Computed values

In experiments on MgNb2O6 (Pbcn), the optical gap is 4.2 eV (single crystal, 15 K, optical absorption edge). At the DFT (PBEsol) level, columbite MgNb2O6 shows a theoretical smallest direct gap of 3.673 eV.
According to vdW-DF2, LuAgSe2 (space group P2/m) has an electron effective mass of 0.19 m_e.
At the hybrid DFT (HSE06) level, orthorhombic In2Ga4AlP7 (space group Imm2, no. 44) (under uniaxial strain of +2% in the [100] direction) shows a theoretical smallest direct gap of 1.862 eV.
According to HISS, α′-Ag3In (strained +3.38% in shear between [001] and [110]) has a density of states within about 0.2 eV of the Fermi level of 0.233 states/eV per atom, a mean Fermi velocity of 14.82 10⁵ m/s and a shear stress of 1.859 GPa.